DFT results

rock-salt lanthanum monoarsenide (+0.5% uniaxial strain along [111]) was studied in PBEsol, where its lowest zone-centre optic mode frequency (negative when imaginary) equals 128.8 cm-1.
SbNbO4 in Pnna was studied in PBE, where its formation energy equals -2.1 eV per atom.
BaSrIrO4 in I4mm was studied in SevenNet-l3i5 (machine-learned potential) (remark: without LO-TO splitting), where its maximum zone-center phonon frequency (no LO-TO splitting) equals 583 cm-1.
demicheleite-(I) (BiSI) in Pnma was studied in PBE+D3(BJ), where its volume equals 30 Å³ per atom. In the lab, BiSI (Pnma) shows a volume of 29.62 Å³/atom (diffraction).
Within MACE-MPA-0 (machine-learned potential), Rh2CoPtAl4 in P4/mmm is found to have a volume of 13 Å³ per atom.
Ni3Al4 in Cm was studied in WC, where its mean density of states in a window of roughly ±0.2 eV centred on E_F equals 0.334 states/eV per atom.
cubic lanthanum aluminium oxide was studied in GW (G0W0 from PBEsol), where its computed min. direct gap equals 5.036 eV. Experiment gives LaAlO3 (perovskite, R-3c) a band gap of 5.6 eV.
KCrSe2 in R-3m was studied in PBE, where its ρ equals 4.341 g cm⁻³, its avg. NN distance r_NN equals 2.756 Å, its cell parameter a equals 3.856 Å, its length of lattice vector c equals 22.20 Å and its K-site bond length averaged over the 6 nearest neighbours equals 3.259 Å. Experimentally, it has a = 3.798 Å.
Within revPBE, WPtSi in Amm2 (remark: doubtful: it includes the strain energy of another functional's geometry) is found to have a formation energy of 0.0 eV per atom.
Nb3W4Mo in Cmm2 (-1% biaxial strain in the (001) plane) was studied in PBE, where its mean density of states in a window of roughly ±0.2 eV centred on E_F equals 0.625 states/eV per atom, its strain energy equals 4.565 meV atom⁻¹ and its mean in-plane stress σ_∥ (positive = tensile) equals -4.077 GPa.
Within r2SCAN, Ti5SiN8 in F-43m (+2% biaxial strain in the (001) plane, other dimensions held) is found to have an average electron effective mass of 0.33 m_0.
Within PBEsol+U, FeAlO3 in R32 is found to have a maximum local spin moment of 4.335 μ_B.